Computed values

Calculations on K2AuSb (Cmcm) with HSE06 yield a calculated band gap of 1.47 eV.

Calculations on Cu2HgSiTe3S (Cm) with r²SCAN+rVV10 yield a calculated band gap of 0.22 eV.

With evGW0, we obtain for wolframite InNbO4 a calculated band gap of 5.39 eV.

With r2SCAN, we obtain for Mn2RhSn3 (Cmmm) a calculated band gap of 0.00 eV.

Calculations on Zn3BeTe4 (P-43m) with HSE06 yield a calculated band gap of 2.68 eV.

Calculations on TlFeF6 (R-3) with HSE06 yield a calculated band gap of 4.40 eV.

Calculations on SrNi2Sn2 (P4/nmm) with r²SCAN+rVV10 yield a calculated band gap of 0.00 eV.

Calculations on LiZn2InS4 (I-42m) with HSE06+D3 yield a calculated band gap of 3.37 eV.

With HSE06, we obtain for alpha-Bi(SeO3)Cl a calculated band gap of 4.59 eV.

Calculations on InGeSe3 (R-3) with HSE06 yield a calculated band gap of 1.49 eV.

Calculations on Ca5Sn2As6 (Pbam) with G0W0 with spin-orbit coupling yield a calculated band gap of 1.01 eV.

With G0W0 with spin-orbit coupling, we obtain for In2SiO5 (C2/c) a calculated band gap of 4.11 eV.

As measured, WSi2 (hexagonal, P6222) has a band gap of 0.4 eV (film, resistivity vs temperature). With HSE06, we obtain for hexagonal WSi2 (P6222) a calculated band gap of 0.43 eV.

With G0W0 with spin-orbit coupling, we obtain for AgZnInTe3 (Cm) a calculated band gap of 0.99 eV.

Calculations on BaAu3Bi3 (P63/m) with r2SCAN yield a calculated band gap of 0.00 eV.

Calculations on SnO(SeO4) (C2/c) with HSE06 yield a calculated band gap of 3.78 eV.

When GaTaO4 (P2/c) is measured, the band gap is 4.61 eV (powder, diffuse reflectance). Calculations on GaTaO4 (C2/m) with r2SCAN yield a calculated band gap of 4.71 eV.

Calculations on Zn2InCr3S8 (R-3m) with HSE06 yield a calculated band gap of 2.49 eV.

Calculations on Mg2HgSe3 (Imm2) with G0W0 with spin-orbit coupling yield a calculated band gap of 2.54 eV.

Calculations on Ba3Ge2Sb4 (P21/c) with DD-r²SCANH with spin-orbit coupling yield a calculated band gap of 0.96 eV.

With HSE06, we obtain for Ti3Al2O (P4132) a calculated band gap of 0.00 eV.

Measurements on GaAs0.5Sb0.5 (alloy, F-43m) find a band gap of 0.81 eV. Calculations on CuAu-ordered Ga2SbAs (P-4m2) with HSEsol yield a calculated band gap of 0.64 eV.

As measured, CaO (Fm-3m) has a band gap of 6.9 eV (direct, optical). Calculations on B3 CaO with HSE06 yield a calculated band gap of 4.73 eV.

With r2SCAN, we obtain for YFe2B2 (I4/mmm) a calculated band gap of 0.00 eV.

Calculations on Zr5CuIn3 (P-62m) with r2SCAN yield a calculated band gap of 0.00 eV.

Experimentally, ZnInGaO4 (phase not stated) has a band gap of 3.4 eV. Calculations on ZnInGaO4 (R3m) with HSEsol yield a calculated band gap of 3.06 eV.

Calculations on MgCdSe2 (P-4m2) with r²SCAN+rVV10 yield a calculated band gap of 2.02 eV.

In the lab, AlN (F-43m) shows a band gap of 5.34 eV (zincblende). Calculations on AlN (F-43m) with GW (G₀W₀@r²SCAN) yield a calculated band gap of 5.35 eV.

Calculations on SrAl2As2O7 (R32) with DD-RSH-CAM with spin-orbit coupling yield a calculated band gap of 7.39 eV.

Calculations on CaSc9ZrO15(BO3) (P63/m) with r2SCAN yield a calculated band gap of 4.32 eV.

Calculations on Au2TeS2 (C2/m) with r²SCAN+rVV10 yield a calculated band gap of 0.00 eV.

Calculations on CdMoN2 (P63mc) with r²SCANh yield a calculated band gap of 0.00 eV.